{"formula": "C2Dy2Re", "sg": "Pnma", "xc": "r2SCAN", "volume [Å³/atom]": 16}
{"formula": "Au4SnSr5", "sg": "P4/mmm", "xc": "r2SCAN", "volume [Å³/atom]": 29}
{"formula": "HgInPuSb", "sg": "Pmmm", "xc": "r2SCAN+rVV10", "volume [Å³/atom]": 25}
{"formula": "Co2Zr", "sg": "P63/mmc", "xc": "r2SCAN", "volume [Å³/atom]": 14, "lab value": "Co2Zr (Fd-3m): volume = 13.89 Å³/atom (diffraction)"}
{"formula": "B2CaLaNi6Pd2", "sg": "P6/mmm", "xc": "r2SCAN", "volume [Å³/atom]": 13}
{"formula": "Y3Ir2PdIn3", "sg": "P-62m", "xc": "r2SCAN", "volume [Å³/atom]": 21}
{"formula": "NiTe2Y6", "sg": "P-62m", "xc": "r2SCAN+rVV10", "volume [Å³/atom]": 26}
{"formula": "Br2Ca3Cl6Mn", "sg": "C2/m", "xc": "r2SCAN+U+rVV10", "volume [Å³/atom]": 27}
{"formula": "BMgO4Y", "sg": "Pnma", "xc": "r2SCAN", "volume [Å³/atom]": 11}
{"formula": "Ru2Sm5", "sg": "C2/c", "xc": "r2SCAN", "volume [Å³/atom]": 27}
{"formula": "BaCa6", "sg": "C2/m", "xc": "r2SCAN", "volume [Å³/atom]": 46}
{"formula": "La6Ti3O5Se9", "sg": "C2/m", "xc": "r2SCAN", "volume [Å³/atom]": 21}
{"formula": "Ge2Ni6Si", "sg": "P-62m", "xc": "r2SCAN", "volume [Å³/atom]": 12}
{"formula": "Cr3N2", "sg": "C2/m", "xc": "r2SCAN", "volume [Å³/atom]": 10}
{"formula": "BiZr2", "sg": "C2/m", "xc": "r2SCAN", "volume [Å³/atom]": 24}
{"formula": "AlLa2", "sg": "P-62m", "xc": "r2SCAN", "volume [Å³/atom]": 32}
{"formula": "MgCo3Si7", "sg": "R-3c", "xc": "r2SCAN", "volume [Å³/atom]": 13}
{"formula": "CuMoO4-III", "xc": "r2SCAN", "volume [Å³/atom]": 11, "lab value": "volume = 11.13 Å³/atom (diffraction)"}
{"formula": "GeLuRbS3", "sg": "P21/m", "xc": "r2SCAN+rVV10", "volume [Å³/atom]": 27}
{"formula": "CeO8U3", "sg": "Cmmm", "xc": "r2SCAN+U", "volume [Å³/atom]": 14}
{"formula": "half-Heusler BiRhZr", "xc": "r2SCAN", "volume [Å³/atom]": 22}
{"formula": "Tl", "sg": "Fm-3m", "xc": "r2SCAN", "volume [Å³/atom]": 30, "lab value": "Tl (P63/mmc): volume = 28.57 Å³/atom (297 K, diffraction)"}
{"formula": "FeGa5U", "sg": "P4/mmm", "xc": "r2SCAN", "volume [Å³/atom]": 18}
{"formula": "CaSr2Zn", "sg": "P4/mmm", "xc": "r2SCAN", "volume [Å³/atom]": 39}
{"formula": "Bi3In5", "sg": "I4/mcm", "xc": "r2SCAN+rVV10", "volume [Å³/atom]": 28}
{"formula": "Ba2Ag5In4", "sg": "Fmmm", "xc": "r2SCAN", "volume [Å³/atom]": 26}
{"formula": "Ce3LaN6Pr2", "sg": "C2/m", "xc": "r2SCAN", "volume [Å³/atom]": 17}
{"formula": "Fe8VY3", "sg": "R3m", "xc": "r2SCAN", "volume [Å³/atom]": 16}
{"formula": "K8PuO6", "sg": "R-3", "xc": "r2SCAN+rVV10", "volume [Å³/atom]": 24}
{"formula": "Br6Na2PuTl", "sg": "R3", "xc": "r2SCAN+U", "volume [Å³/atom]": 34}
{"formula": "AgI6NaPu", "sg": "P312", "xc": "r2SCAN+U", "volume [Å³/atom]": 40}
{"formula": "Tl5NpS4", "sg": "C2/m", "xc": "r2SCAN+rVV10", "volume [Å³/atom]": 29}